DFT results

formula	system	lab value	theory	calculated smallest valence-to-conduction band gap at the same k-point [eV]
epsilon-FeSi	-2% biaxial strain in the (111) plane	unstrained FeSi (cubic FeSi (B20), P213): smallest direct gap = 0.07 eV (single crystal, 7 K, spectroscopic ellipsometry)	GW (G0W0 from PBE)	0.264